Lattice constant a: theory against experiment

half-Heusler LuNiSb (F-43m)
- calculated, GGA-PBEsol: 6.184 Å
- calculated, r²SCAN: 6.224 Å
- calculated, GGA-PBE: 6.27 Å
- expt.: 6.219 Å (diffraction)
- expt.: 6.226 Å (295 K, powder X-ray diffraction)

CDW phase of 1T-TiSe2
- calculated, rev-vdW-DF2: 7.04 Å
- expt.: 7.059 Å (single crystal, 30 K, synchrotron single-crystal X-ray diffraction)

AuGd (Pm-3m)
- calculated, LDA: 3.546 Å
- expt.: 3.601 Å (diffraction)
- expt.: 3.593 Å (diffraction)

LuAuIn (P-62m)
- calculated, r²SCAN: 7.734 Å
- expt.: 7.635 Å (Fe2P type, X-ray powder diffraction)

Co3Si (P63/mmc)
- calculated, GGA-PBEsol: 4.89 Å
- calculated, r²SCAN: 4.892 Å
- expt.: 4.98 Å (powder)

T′-Pr2CuO4
- calculated, GGA-PBE: 3.97 Å
- expt.: 3.948 Å (T', single crystal)
- expt.: 3.962 Å (293 K, neutron powder diffraction)

Ruddlesden–Popper Sr3Fe2O5F2
- calculated, PBE+U: 3.931 Å
- expt.: 3.908 Å (powder XRD)

NaCl-type LaS
- calculated, HSE06: 5.859 Å
- calculated, PBE0: 5.859 Å
- calculated, GGA-PBE: 5.878 Å
- calculated, revPBE+D3: 5.793 Å
- calculated, r²SCAN: 5.889 Å
- expt.: 5.854 Å
- expt.: 5.788 Å (diffraction)
- expt.: 5.84 Å (rock-salt)

Ti2InN MAX phase
- calculated, GGA-PBE: 3.092 Å
- calculated, GGA-PBEsol: 3.053 Å
- calculated, r²SCAN: 3.073 Å
- calculated, LDA: 3.028 Å
- expt.: 3.07 Å (hexagonal)
- expt.: 3.074 Å (powder XRD)

elpasolite Cs2KVF6
- calculated, r²SCAN: 9.036 Å
- expt.: 9.047 Å (elpasolite, powder diffraction)

EuAg4Sb2 (R-3m)
- calculated, GGA-PBEsol: 4.651 Å
- calculated, GGA-PBE: 4.753 Å
- expt.: 4.724 Å (single crystal, single-crystal X-ray diffraction)
- expt.: 4.719 Å (trigonal CaCu4P2-type, single crystal, 300 K, hexagonal setting, powder XRD)

LaRu2As2 (I4/mmm)
- calculated, GGA-PBEsol: 4.171 Å
- calculated, GGA-PBE: 4.205 Å
- calculated, r²SCAN: 4.174 Å
- expt.: 4.183 Å (polycrystal)
- expt.: 4.182 Å (295 K, powder X-ray diffraction)

half-Heusler YPtBi
- calculated, GGA-PBEsol: 6.649 Å
- calculated, LDA: 6.603 Å
- calculated, r²SCAN: 6.705 Å
- calculated, GGA-PBE: 6.745 Å
- expt.: 6.65 Å (half-Heusler, powder X-ray diffraction)
- expt.: 6.651 Å (single crystal)
- expt.: 6.652 Å (single crystal, 250 K, single-crystal X-ray diffraction)

Fe2Si (P-3m1)
- calculated, GGA-PBE: 3.941 Å
- calculated, GGA-PBEsol: 3.883 Å
- expt.: 3.978 Å (single crystal, single-crystal X-ray diffraction)
- expt.: 4.05 Å (hexagonal)

pyrite-type RhTe2
- calculated, GGA-PBE: 6.528 Å
- calculated, GGA-PBEsol: 6.429 Å
- calculated, r²SCAN: 6.5 Å
- expt.: 6.442 Å (C2)

CsCl-type TlI (Pm-3m)
- calculated, r²SCAN: 4.245 Å
- calculated, HSE06: 4.261 Å
- calculated, GGA-PBEsol: 4.13 Å
- calculated, LDA: 4.063 Å
- calculated, GGA-PBE: 4.279 Å
- expt.: 4.2 Å (cP2)